Within LDA, Zn₃Cd₃S₅Se (space group P3m1, No. 156) (uniaxial [11-20] strain of +2%) is found to have a hole effective mass (harmonic mean over directions) of 0.303 m0, an elastic strain energy of 1.764 meV/atom and a uniaxial stress (+ tensile, − compressive) of 1.288 GPa.
Sn₂CuAg₅ (space group Pmm2, No. 25) (uniaxial [100] strain of +1.5%) was studied in PBE+D3(BJ), where its near-Fermi-level density of states (DOS, window half-width ≈ 0.2 eV) equals 0.287 states/eV per atom.
Ga8Te3Se3S2 (space group Pm) was studied in HSE06@PBE, where its theoretical band gap equals 1.14 eV.
Within PBEsol, a free-standing 2D crystal of ReSTe (with the lattice vectors of NbSTe) (remark: doubtful) is found to have a net magnetic moment μ of 0.03 μB/atom.
TlTe (space group I4/mcm, No. 140) ((100)-plane biaxial strain: -1%) was studied in MACE-MPA-0 (machine-learned potential), where its mean atomic volume equals 34.5 A^3/atom. As measured, unstrained TlTe (I4/mcm) has a volume of 32.37 Å³/atom (diffraction).
A free-standing 2D crystal of ReVTe₄ was studied in PBEsol, where its electron affinity (EA) equals 4.05 eV.
Within PBEsol, Nb₃Al₃N₈ (space group Pm, No. 6) (with the lattice vectors of Al₃V₃N₈) is found to have a hole effective mass (harmonic mean over directions) of 1.284 m0.
AlYO₃ (space group Pnma, No. 62) was studied in PBEsol, where its E − E(Pm-3m) equals -131.5 meV/atom.
Within PBE, B1 ZrN is found to have a mean atomic volume of 12.2 A^3/atom. When it is measured, the volume is 11.99 Å³/atom (diffraction).
GeBiSb₃Te₇ (space group P3m1, No. 156) ((0001)-plane biaxial strain: -0.75%) was studied in rev-vdW-DF2 (remark: doubtful: the gap is so narrow that the bands may be inverted), where its hole effective mass (harmonic mean over directions) equals 0.043 m0.
Within Tersoff (force field), Si (space group C2/m, No. 12) (uniaxial [100] strain of +1.2%) is found to have a minimum optical phonon frequency ω_min at the Γ point (imaginary modes negative) of 96.97 1/cm.
Within HSE06, a sheet of ZrSnS4 is found to have a theoretical min. direct gap of 1.840 eV.
MgHgTe₂ (space group P6₃mc, No. 186) was studied in PBE, where its formation enthalpy equals -0.51 eV per atom.
Within HSE06, rocksalt CsCl (+2% strain along [110], no Poisson relaxation) is found to have a theoretical min. direct gap of 6.242 eV. As measured, unstrained CsCl (CsCl type, Pm-3m) has a band gap of 8.3 eV (mostly low-temperature values).
Within PBE, Al₂GaBP₄ (space group P3m1, No. 156) is found to have a crystal density of 2.890 g/cm3, an average nearest-neighbor distance of 2.230 Å, a cell parameter a of 3.713 Å, a c of 12.43 Å and a mean first-shell distance ⟨R⟩ for the P site of 2.288 Å.
Within PBE, Cr₄O₅ (space group Cmcm, No. 63) is found to have a formation enthalpy of -1.56 eV per atom.
RuSn₂Ba₃O₉ (space group P-3m1, No. 164) was studied in PBE, where its net magnetic moment μ equals 0.13 μB/atom.
Mn₄PrSr₃O₁₂ (space group Amm2, No. 38) was studied in PBE+U, where its mean atomic volume equals 11.7 A^3/atom.
AlGa₂InO₆ (space group Cm, No. 8) (uniaxial [001] strain of -1%) was studied in PBE, where its longest center-to-vertex distance in the Ga coordination polyhedron equals 1.901 Å and its mean lateral strain ε_lat equals 0.332 %.
Ti₃WSi₄ (space group Pmm2, No. 25) (uniaxial [001] strain of -1.5%) was studied in PBE, where its longest center-to-vertex distance in the Ti coordination polyhedron equals 3.025 Å and its mean lateral strain ε_lat equals 0.538 %.
α-SnO (space group P4/nmm) (+1.6% biaxial strain in the (001) plane, other dimensions held) was studied in PBE+D3(BJ), where its elastic strain energy equals 4.180 meV/atom and its average in-plane normal stress (+ tensile, − compressive) equals 2.632 GPa.
Within r²SCAN, MgHgF3 (space group Pm-3m) is found to have a formation enthalpy of -2.65 eV per atom.
Within r²SCAN, Lu₃AsSe₃ (space group R3m, No. 160) is found to have a mean atomic volume of 23.9 A^3/atom.
AlHf₆SiC₄ (space group P-6m2, No. 187) was studied in PBE, where its crystal density equals 10.84 g/cm3, its average nearest-neighbor distance equals 2.373 Å, its cell parameter a equals 3.294 Å, its c equals 19.14 Å and its mean first-shell distance ⟨R⟩ for the Hf site equals 2.296 Å.